Formula  Space group  Theory  Bulk modulus [GPa]  expt.
NaCl-type sodium bromide  -  r²SCANh  22  bulk modulus = 20.5 GPa
sylvanite (AuAgTe₄)  -  PET-MAD, Reuss's bound at 300 K, on a structure that the potential relaxed and DFT didn't  24  bulk modulus = 41.1 GPa (low-pressure monoclinic P2/c, single crystal, 300 K, high-pressure XRD)
alunite (KAl₃S₂O₁₄H₆)  -  r²SCAN+D3  70  -
rock-salt YbS  Fm-3m  r²SCAN0  62  bulk modulus = 72 GPa (298 K)